DFT results

formula  space group  theory  remark  calculated band gap [eV]  experiment
Dy15AsO24  No. 146  HSE06 hybrid DFT  4f levels left out  4.38  -
Na2Sr4O10  No. 14  HSE06 hybrid DFT  -  4.74  -
Er2SiO5  C2/c  r2SCAN meta-GGA  4f levels left out  4.83  -
W2Tl6TeO18  No. 150  an optimally tuned hybrid with spin-orbit coupling  -  1.99  -
ZnBiO2F  No. 99  HSE06 hybrid DFT  -  2.54  -
Ru2ThSi2  No. 139  r2SCAN+rVV10  -  0.00  -
discandium trisulfide (Sc2S3)  No. 62  HSE06 hybrid DFT  -  1.14  Sc2S3 (Fddd): optical gap = 2.53 eV (at an unstated temperature, by diffuse reflectance, on a powder)
Mo6Na2Se3S3  No. 157  HSE06 hybrid DFT  -  0.00  -
ottemannite ditin trisulfide  -  HSE06 with spin-orbit coupling  -  1.23  band gap = 1.15 eV (powder, optical measurement)
BeAl2SiAs4  I-42m  DD-r2SCANH with spin-orbit coupling  -  1.91  -
Mo3Pm2O12  No. 15  HSE06 hybrid DFT  4f levels left out  5.08  -
pseudowollastonite-type barium metagermanate  No. 15  HSE06 hybrid DFT  -  5.43  -
MoWO6  No. 143  r2SCAN meta-GGA  -  2.46  -
Ta7PdBaK7O24  No. 160  r2SCANh  -  2.04  -
La3Bi9O16(NO3)4  Pmm2  DD-RSH-CAM with spin-orbit coupling  -  3.52  -
TaBiLi2O6  No. 146  r2SCAN+rVV10  -  2.01  -